Computed values

compound, space group, theory, result, measured
rhombohedral Y3Na3Te2Se4, R3m, r2SCAN meta-GGA, volume 27.7 Å3/atom, -
rhombohedral Co3Mg2Si, R-3m, DFT (PBE), volume 13.2 Å3/atom, -
orthorhombic Pt3Rb2Te4, Fmmm, r²SCAN+rVV10, bulk modulus 24 GPa, -
SrReO3, Pm-3m, HSE06 hybrid DFT, magnetic moment per atom 0.00 μB per atom, -
ScAuGe, P-6m2, r2SCAN meta-GGA, volume 18.6 Å3/atom, ScAuGe (P63mc): volume 18.34 Å³/atom (diffraction)
trigonal Bi3Tl2RbTe6, P-3m1, r²SCAN+rVV10, density 7.28 g/cc; energy relative to competing phases 1 meV atom⁻¹; cohesive energy (E_coh) 2.82 eV/atom, -
tetragonal BaLi2Si2, I4/mmm, r2SCAN meta-GGA, volume 22.3 Å3/atom, -
Ba2MnTiO6, R-3m, r2SCAN meta-GGA, magnetic moment per atom 0.00 μB per atom, -
pyrite FeS2, -, "HSE06, on r²SCAN's cells", dE_g/dP (HSE06) -19.3 meV per GPa, -
monoclinic MnLiSi2O6, C2/c, r²SCAN+U+rVV10, formation energy -2.73 eV/atom, -
cation-ordered wurtzite WZn3N4, -, HSE06 hybrid DFT, calculated VBM–CBM gap 3.85 eV, "band gap 4.0 eV (powder, diffuse reflectance)"
C14 ZrMn2, P63/mmc, DFT (PBE), density 7.75 g/cc; energy relative to competing phases -74 meV atom⁻¹; cohesive energy (E_coh) 4.85 eV/atom; total DOS at the Fermi energy 1.17 per eV per atom, -
monoclinic Na3ScO2N6, C2/m, HSE06 hybrid DFT, calculated minimum direct band gap 5.18 eV, -
triclinic CS3Cl4, P-1, r²SCAN+rVV10, density 1.87 g/cc; energy relative to competing phases 188 meV atom⁻¹; cohesive energy (E_coh) 2.84 eV/atom, -
GdNiIr4, Pmmm, r2SCAN meta-GGA, shear elastic modulus 99 GPa; Young's modulus of elasticity 261 GPa, -
NaTl2Ag3S3, P63/mmc, HSE06 hybrid DFT, calculated minimum direct band gap 0.79 eV, -